DFT results

- Sr₄IrO₆ (R3̄c): time-dependent r²SCAN main EELS peak energy (TDDFT) 32.7 eV
- Ba₃Ti₃H₂O₇ (P4/mmm): r2SCAN meta-GGA bulk modulus B_0 137 GPa
- Ag2Bi2WO7 (Cc), (100) surface: r²SCAN+rVV10 E_surf 0.91 J/m²
- Ta5W4B2 (P4/mbm): r2SCAN meta-GGA magnetization M 0.00 Bohr magnetons per atom
- PdGeS (P2₁3): r²SCAN+rVV10 bulk modulus B_0 125 GPa
- actinium oxyiodide (AcOI) (Imm2): r²SCAN+rVV10 ρ 7.21 g cm⁻³, energy of cohesion 5.73 eV/atom
- LaCu₇O₁₂ (Im3̄): Meep, on r²SCAN+U with the gap of HSE06 wire-grid PER at 193 nm -0.4 dB, TM transmittance of the wire-grid polarizer at 193 nm 13 %
- ZnNi2SeO6 (Cm): r²SCAN+U ρ 5.39 g cm⁻³
- Pa₂GeSi₅ (P4/mmm): r2SCAN meta-GGA cell volume per atom 17.6 Å³ per atom
- Sm₈Si₄O₁₄Te₅Se (I4₁/amd): the Hubbard-I limit (on PBEsol, with multiplets scaled to measurement) valence of the f ion in the Hubbard-I limit 3, energy to transfer an electron from the valence band to the f shell (Hubbard-I) 2.2 eV
- PaMnC₂ (P4/nmm): DFT (PBEsol) magnetization M 0.40 Bohr magnetons per atom
- Ba3IrO6 (C2/m): HSE06 hybrid DFT highest Γ-point phonon frequency without LO–TO splitting (HSE06) 748 cm^-1, Raman scattering efficiency of the strongest peak above 50 cm⁻¹ (HSE06) 522.1 10⁻⁹ per cm and steradian, total Raman dS/dΩ (HSE06, non-LO modes with ω > 50 cm⁻¹) 1615.5 10⁻⁹ per cm and steradian, HSE06 area fraction of the strongest peak in the Raman spectrum 32 %, frequency of the highest-intensity Raman-active mode at the HSE06 level 748 cm^-1
- praseodymium orthovanadate (PrVO₄) (I4₁/amd): r²SCAN+U shear modulus G 40 GPa, Young's modulus of elasticity 109 GPa
- ZnInGeAs₃ (C222₁): r²SCAN+rVV10 cell volume per atom 24.2 Å³ per atom
- BaInSbF (P4/nmm), (100) surface plane: r²SCAN+rVV10 E_vac − E_F 3.24 eV
- HgHfV₂O₈ (P1̄): r²SCAN+U ρ 7.46 g cm⁻³
- PbNd₃Sn₃TaO₁₄ (P2₁): Boltzmann equation in r²SCAN fraction of the phonon thermal conductivity carried by interband tunneling at 300 K (r2SCAN BTE) 46.00 %, κ_L anisotropy (max/min) at 300 K from the r²SCAN phonon BTE 1.39, smallest principal value of the lattice thermal conductivity tensor at 300 K from the Boltzmann transport equation with r²SCAN 1.11 W/mK, average frequency-normalised phonon broadening at 300 K at the r2SCAN level 3.7 %, orientationally averaged κ_lat at 300 K from r2SCAN 1.35 W/mK
- Tc₅Si₃ (I4/mcm), (111) surface plane: r2SCAN meta-GGA E_surf 2.39 J/m²
- ZnHf₂S₄ (Pmma), no spin: r2SCAN meta-GGA ρ 6.50 g cm⁻³, energy of cohesion 5.21 eV/atom, density of states at the Fermi level 0.341 per eV per atom
- LaPtAl₃ (I4mm): r2SCAN meta-GGA shear modulus G 49 GPa, Young's modulus of elasticity 126 GPa
- Mn2Fe3Ni3 (Pmm2): r2SCAN meta-GGA E_form -0.13 eV/atom
- GaAlS₃ (Cm): r²SCAN+rVV10 E_form -1.02 eV/atom
- ScZrN₂ (P4/nmm): r2SCAN meta-GGA shear modulus G 176 GPa, Young's modulus of elasticity 424 GPa
- KCa₃GaAl₂Ge₃O₁₄ (P1): r²SCAN+rVV10 ρ 3.74 g cm⁻³, energy above the convex hull of competing phases 64 meV per atom, energy of cohesion 5.58 eV/atom
- Ge₃Te₅S (Cc), (110) surface plane: r2SCAN meta-GGA E_surf 0.11 J/m²
- Ho13Cr5Sb6O42 (C2/m): r²SCAN+U (remark: 4f moments left out; the magnetic order is undecided) highest magnetic moment on any atom 2.45 μ_B, magnetic polarization J 0.22 T, FM stabilisation energy against the most favourable competing order 0.0 meV per magnetic atom
- Ho₄SnTe₃ (I4/mmm): r²SCAN+rVV10 ρ 8.42 g cm⁻³, energy above the convex hull of competing phases 0 meV per atom, density of states at the Fermi level 0.37 per eV per atom
- SrSbO₂Br (Cmcm): r2SCAN meta-GGA theoretical E_g (direct) 3.51 eV
- YCu₃Sc₂S₆ (P2/m): r2SCAN meta-GGA ρ 4.11 g cm⁻³, energy above the convex hull of competing phases 14 meV per atom, energy of cohesion 4.98 eV/atom
- silicon ditelluride (SiTe₂) (I4̄2d), carriers: electrons: a thermal average over PBEsol's bands (fitted to HSE06's, with spin-orbit coupling) HSE06 conductivity effective mass of electrons 0.608 m_e
- wurtzite cadmium selenide, temperature: 300: Boltzmann equation in r²SCAN orientation-averaged phonon thermal conductivity at 300 K from r²SCAN Boltzmann transport calculations 6.72 W/mK, smallest principal value of the lattice thermal conductivity tensor at 300 K from the Boltzmann transport equation with r²SCAN 6.43 W/mK, κ_L anisotropy (max/min) at 300 K from the r²SCAN phonon BTE 1.13, average frequency-normalised phonon broadening at 300 K at the r2SCAN level 2.9 %, fraction of the phonon thermal conductivity carried by interband tunneling at 300 K (r2SCAN BTE) 0.92 % [experiment: thermal conductivity = 0.063 W/(cm K) (300 K)]
- MgSb2O4 (P42/mbc), (110) surface: r2SCAN meta-GGA E_surf 0.35 J/m²